{"compound": "Na2In2GeS6", "space_group": "Fdd2, #43", "lab value": "Na2In2GeS6 (Cc): volume = 25.07 Å³/atom (293 K, diffraction)", "method": "r2SCAN+rVV10", "atomic volume [Å³/atom]": 25.0}
{"compound": "Ga3Al2SbAs4", "space_group": "C2, #5", "method": "r²SCAN", "atomic volume [Å³/atom]": 24.0}
{"compound": "Li2AgLuCl6", "space_group": "C2/m, #12", "method": "r²SCAN", "atomic volume [Å³/atom]": 22.8}
{"compound": "BeB2C4", "space_group": "Cm", "method": "r²SCAN", "atomic volume [Å³/atom]": 8.1}
{"compound": "NbVCP", "space_group": "P-3m1, #164", "method": "r²SCAN", "atomic volume [Å³/atom]": 12.4}
{"compound": "Na2PdO2", "space_group": "Immm, #71", "method": "PBE", "atomic volume [Å³/atom]": 13.4}
{"compound": "W2Si2CN4", "space_group": "P63/mmc, #194", "method": "PBE", "atomic volume [Å³/atom]": 11.2}
{"compound": "CsLuOF2", "space_group": "P4/mmm, #123", "method": "PBE", "atomic volume [Å³/atom]": 17.9}
{"compound": "bismuth manganite", "space_group": "Cc, #9", "method": "r2SCAN+U+rVV10", "atomic volume [Å³/atom]": 12.2}
{"compound": "Mg4SnTe2", "space_group": "P3m1", "method": "r²SCAN", "atomic volume [Å³/atom]": 30.9}
{"compound": "CeY2O5", "space_group": "Cm, #8", "method": "r²SCAN", "atomic volume [Å³/atom]": 14.6}
{"compound": "CuPN2", "space_group": "I-42d, #122", "method": "r2SCAN+rVV10", "atomic volume [Å³/atom]": 9.5}